Calculated properties

When Co$_{11}$Pd$_{3}$ [P3m1, trigonal] (+2.4% (0001) biaxial strain) is calculated with PBEsol, the average volume per atom is 11.9 Å^3/atom.
When CaCoCO2 [P4/mmm] is calculated with PBE, the average volume per atom is 11.1 Å^3/atom.
When Sr$_{3}$ZrTi$_{2}$O$_{9}$ [P4/mmm, tetragonal] (+2.4% (001) biaxial strain) is calculated with PBE, the average volume per atom is 13.5 Å^3/atom.
When ordered CoNiGe$_{0.5}$Si$_{1.5}$ [Pm, monoclinic] (under uniaxial strain of -1% in the [001] direction) is calculated with MACE-MPA-0 (machine-learned potential), the average volume per atom is 12.2 Å^3/atom.
We ran PET-OMat-S+D3(BJ) (machine-learned potential) on ordered W$_{0.25}$Mo$_{0.75}$SSe [P3m1, trigonal] and found that its average volume per atom is 18.6 Å^3/atom.
When ordered Hf$_{0.6}$Zr$_{0.4}$N [R-3m, rhombohedral] (-1% (0001) biaxial strain) is calculated with vdW-DF-C09, the average volume per atom is 11.6 Å^3/atom.
We ran r2SCAN on wurtzite InP (under uniaxial strain of -1% in the [0001] direction) and found that its average volume per atom is 25.6 Å^3/atom. When unstrained InP (F-43m) is measured, the volume is 25.27 Å³/atom (diffraction).
We ran PET-OMAD-S (machine-learned potential) on AlSb [F-43m, cubic] and found that its average volume per atom is 29.1 Å^3/atom. Experimentally, it has a volume of 28.86 Å³/atom (diffraction).
When Pb$_{3}$HfSn$_{2}$O$_{9}$ [Cmmm, orthorhombic] is calculated with MACE-MPA-0 (machine-learned potential), the average volume per atom is 14.1 Å^3/atom.
When ordered Al$_{0.125}$In$_{0.125}$Ga$_{0.75}$As [I-42m, tetragonal] (under uniaxial strain of -1% in the [100] direction) is calculated with LDA, the average volume per atom is 22.7 Å^3/atom.
We ran GFN1-xTB (tight binding) on InGa2Al2P5 [R3m] (+3% biaxial strain in the (11-20) plane) and found that its average volume per atom is 23.6 Å^3/atom.
When Ni3Fe [C2/m] is calculated with PBE, the average volume per atom is 11.1 Å^3/atom. In experiments on Ni3Fe (Pm-3m), the volume is 11.14 Å³/atom (diffraction).
When PdNiSi$_{2}$ [Pmn2$_{1}$, orthorhombic] is calculated with vdW-DF, the average volume per atom is 14.5 Å^3/atom.
When RhCo [R-3m, rhombohedral] is calculated with PBEsol, the average volume per atom is 12.2 Å^3/atom.
When B2 NbRu [Pm-3m, cubic] is calculated with AM05, the average volume per atom is 15.4 Å^3/atom. When it is measured, the volume is 16.14 Å³/atom (diffraction).
We ran PBE on InGaAsBi [Pmm2] (-1.2% biaxial strain in the (100) plane) and found that its average volume per atom is 31.0 Å^3/atom.